First-principles data

K₂LaPrO₄ (P2/m, no. 10); r2SCAN shifted to the HSE06 gap (remark: 4f levels left out); onset of direct absorption at 1 per μm 5.14 eV; theoretical onset above band gap 0.12 eV; onset of direct absorption at 10 per μm 5.51 eV; direct absorption at 589 nm 0.00 per μm; efficiency of an ideal solar cell 0.5 μm thick by direct absorption 0.0 %
Rb$_{3}$ZnSn$_{4}$ (Pmmn); DFT-r2SCAN; electrons per atom (filled shells, Rb 4p) 6.0; band centre from the Fermi level (filled shells, Rb 4p) -13.12 eV; electrons per atom (filled shells, Zn 3d) 10; band centre from the Fermi level (filled shells, Zn 3d) -7.96 eV; electrons per atom (filled shells, Sn 5s) 1.7; band centre from the Fermi level (filled shells, Sn 5s) -7.27 eV
Sc$_{4}$GeCBi (Cmcm); DFT-r2SCAN; permittivity at 633 nm (ε1) 9.7; permittivity at 633 nm (ε2) 15
CoNi$_{3}$Zn (P2$_{1}$/m); DFT-r2SCAN; magnetic moment 0.65 μB per atom
C$_{14}$H$_{16}$N$_{4}$S$_{2}$Si (P$\bar{1}$); r2SCAN+rVV10; hole mass (at 2° from a) 6.1 m_e
NbCo$_{3}$Ga$_{2}$ (P4/mmm); DFT-r2SCAN; resistivity times mean free path along worst axis 33.3 ×10⁻¹⁶ Ω m²
K$_{2}$LiPu$_{3}$O$_{12}$ (R$\bar{3}$m); r2SCAN shifted to the HSE06 gap; theoretical onset above band gap 0.39 eV; onset of direct absorption at 10 per μm 3.03 eV; direct absorption at 589 nm 0.00 per μm; efficiency of an ideal solar cell 0.5 μm thick by direct absorption 6.2 %
MnTi$_{2}$O$_{5}$ (Cmcm); r2SCAN+U; distance to the next valence band of its spin 0.00 eV
VPtSi (P6$_{3}$/mmc); DFT-HSE06; theoretical band gap 0.00 eV
Mg2Ag8Al (Immm); DFT-r2SCAN; volume 17.7 Å³ per atom
CsHfS$_{3}$ (C2/c); r2SCAN+rVV10; volume 29.4 Å³ per atom
anyuiite (AuPb$_{2}$); DFT-r2SCAN; elastic constant (C11) 75.1 GPa; elastic constant (C12) 54.8 GPa; elastic constant (C13) 56.2 GPa; elastic constant (C33) 86.0 GPa; elastic constant (C44) 12.0 GPa; elastic constant (C66) 11.3 GPa
Y3MgPd3 (Cmcm); DFT-r2SCAN; unscreened plasma energy of free electrons 3.35 eV; least unscreened plasma energy over polarisations 2.12 eV; lowest plasmon 11.46 eV; plasmonic quality −ε1/ε2 at 633 nm 0.66; sunlight absorbed by an opaque piece 37 %; daylight through a 10 nm film 40 %
zinc orthotitanate (C2/m); DFT-r2SCAN; volume 11.2 Å³ per atom; vs experiment: Zn2TiO4 (P4322): volume = 10.81 Å³/atom (diffraction)
K$_{2}$ThSeS$_{2}$ (C2/m); r2SCAN+rVV10 shifted to the HSE06 gap; refractive index at long wavelengths 2.12; electronic permittivity 4.51; refractive index at 589 nm 2.22; birefringence at long wavelengths 0.087; birefringence at 589 nm 0.111; Abbe number 15
TlBeF$_{3}$ (Pnma); DFT-r2SCAN; electron effective mass 0.65 electron masses
SrLa2H8 (Immm); DFT-HSE06; theoretical least direct gap 2.92 eV; theoretical band gap with spin-orbit coupling 2.13 eV
Cs$_{2}$Pd(SO$_{4}$)$_{2}$ (P$\bar{1}$); DFT-r2SCAN; hole mass (along a) 3.6 m_e
ScAlSe3 (Ama2); r2SCAN+rVV10; electron mass within layers 0.66 m_e; electron density of states mass 2.4 m_e; effective density of conduction states at 300 K 9.4e+19 per cm³; distance to the next conduction band 0.05 eV; hole mass 0.60 m_e; hole mass within layers 0.41 m_e
ZnMo$_{2}$O$_{4}$ (P1); r2SCAN+U; volume 11.9 Å³ per atom
iron mercury thiocyanate (I$\bar{4}$); r2SCAN shifted to the HSE06 gap; refractive index at long wavelengths 1.99; electronic permittivity 3.96; refractive index at 589 nm 2.12; birefringence at long wavelengths 0.279; birefringence at 589 nm 0.433; onset of direct absorption at 1 per μm 2.51 eV
La$_{6}$SbAs$_{2}$Se$_{3}$ (C2/m); r2SCAN+rVV10; permittivity at 633 nm (ε1) 6.9; permittivity at 633 nm (ε2) 2.4
AcPtH$_{2}$ (R$\bar{3}$m); DFT-r2SCAN; states at the Fermi level per eV per atom of its element (Ac 6d) 0.81; states at the Fermi level per eV per atom of its element (Ac 5f) 0.089; states at the Fermi level per eV per atom of its element (Pt 5d) 0.13; states at the Fermi level per eV per atom of its element (H 1s) 0.023
BaRu$_{2}$BP (I4mm); DFT-r2SCAN; states at the Fermi level per eV per atom of its element (Ba 5d) 0.23; states at the Fermi level per eV per atom of its element (Ru 4d) 0.26; states at the Fermi level per eV per atom of its element (B 2p) 0.080; states at the Fermi level per eV per atom of its element (P 3p) 0.091